When tetragonal chromium tungsten antimonide (CrW3Sb8) in P422 is calculated with DFT (LDA) (remark: not the ground state), the theoretical band gap is 0.00 eV.
When orthorhombic Sn2Si2CGe3 in Amm2 (pressurized to 8 GPa) is calculated with HSE12, the theoretical band gap is 0.00 eV.
When Ca2Pb3O8 in C2/m (at 15 GPa) is calculated with hybrid DFT (HSE06), the theoretical band gap is 2.86 eV.
In the lab, HgCu2I4 (I-42m) shows a band gap of 1.96 eV (film, optical measurement). We ran DFT (r2SCAN) on beta-HgCu2I4 in I-42m (+3% axial strain along [001] at fixed cross-section) and found that its theoretical band gap is 0.83 eV.
We ran optPBE-vdW on Sr2Cd2SiGe in P4mm (on the lattice of Sr2Mg2SiGe) and found that its theoretical band gap is 0.00 eV.
We ran SCAN on hexagonal sodium lutetium oxide (NaLuO2) in P63/mmc (pressurized to 2 GPa) and found that its theoretical band gap is 4.20 eV.
When rhombohedral ordered AlP0.25As0.25Sb0.5 in R3m is calculated with HISS, the theoretical band gap is 1.44 eV.
We ran MN15 on hexagonal SrHSBr in P63mc and found that its theoretical band gap is 6.08 eV.
We ran DFT (LDA) on tetragonal ordered ScOBr0.5I0.5 in P4mm and found that its theoretical band gap is 1.96 eV.
When orthorhombic strontium calcium telluride (SrCa2Te3) in Immm is calculated with hybrid DFT (HSE06), the theoretical band gap is 2.38 eV.
When BaSc2S2Se2 in Cccm is calculated with DSH, the theoretical band gap is 4.33 eV.
We ran GW (G0W0@r2SCAN) on monoclinic ordered Ba0.5Sr1.5MgAs2 in Cm and found that its theoretical band gap is 1.83 eV.
We ran DFT (PBEsol) on GeSi5 in C2/m and found that its theoretical band gap is 0.43 eV.
In the lab, ZnTe (P63mc) shows a band gap of 2.3 eV (nanostructure, micro-photoluminescence of single nanowires at room temperature). We ran HSEsol on hexagonal ZnTe in P63mc (pressurized to 2 GPa) and found that its theoretical band gap is 2.32 eV.
We ran hybrid DFT (HSE06) on tetragonal Ba-Ag-Sn compound BaAg2Sn2 in I4/mmm (under biaxial strain of -0.75% in the (100) plane) and found that its theoretical band gap is 0.00 eV.
When orthorhombic InSbS3 in Pmn21 is calculated with PBEsol+D3, the theoretical band gap is 0.74 eV.
We ran optB86b-vdW on Sc3Sb2Se in Immm and found that its theoretical band gap is 0.00 eV.
When AlB2-type ZrB2 in P6/mmm (under +6.75% shear between [11-20] and [1-100]) is calculated with hybrid DFT (HSE06), the theoretical band gap is 0.00 eV.
When orthorhombic Nb-Cu compound NbCu in Cmcm is calculated with hybrid DFT (HSE06), the theoretical band gap is 0.00 eV.
We ran v2-sregTM on CsK2OCl in P4/mbm and found that its theoretical band gap is 0.59 eV.
When tetragonal Ta-Mo-Pt compound TaMo5Pt2 in P-4m2 is calculated with hybrid DFT (HSE06), the theoretical band gap is 0.00 eV.
We ran hybrid DFT (HSE06) on tetragonal Sc2PN in P4/mmm (pressurized to 4.5 GPa) and found that its theoretical band gap is 0.00 eV.
We ran hybrid DFT (HSE06) on tetragonal rubidium thallium chloride (Rb3TlCl4) in I4/mmm (under biaxial strain of +3% in the (100) plane) and found that its theoretical band gap is 4.82 eV.
When Sn5GeSi4 in Imm2 is calculated with HISS, the theoretical band gap is 1.09 eV.
We ran AM05 on rhombohedral CsNS3 in R3m (fixed FrNS3 cell) and found that its theoretical band gap is 0.00 eV.
When Cd2Zn3Se3Te2 in R3m is calculated with hybrid DFT (HSE06), the theoretical band gap is 0.93 eV.
When CaAg2Se2 in I4/mmm (on the lattice of SrAg2Se2) is calculated with DFT (r2SCAN), the theoretical band gap is 0.57 eV.
We ran DFT (PBEsol) on trigonal barium titanium niobium oxide (BaTiNb2O8) in P-3m1 (+3% axial strain along [11-20] at fixed cross-section) and found that its theoretical band gap is 2.93 eV.
We ran optPBE-vdW on Mg2ZrS4 in C2/m and found that its theoretical band gap is 1.27 eV.
When cubic In6Sr4O12Te in I-43m is calculated with hybrid DFT (HSE06), the theoretical band gap is 2.13 eV.
We ran evGW0@r2SCAN on β-Ge3N4 (-3% biaxial (10-10) strain at constant perpendicular cell length) and found that its theoretical band gap is 4.85 eV.
We ran hybrid DFT (HSE06) on triclinic lithium cadmium indium selenide (LiCdInSe3) in P1 and found that its theoretical band gap is 2.02 eV.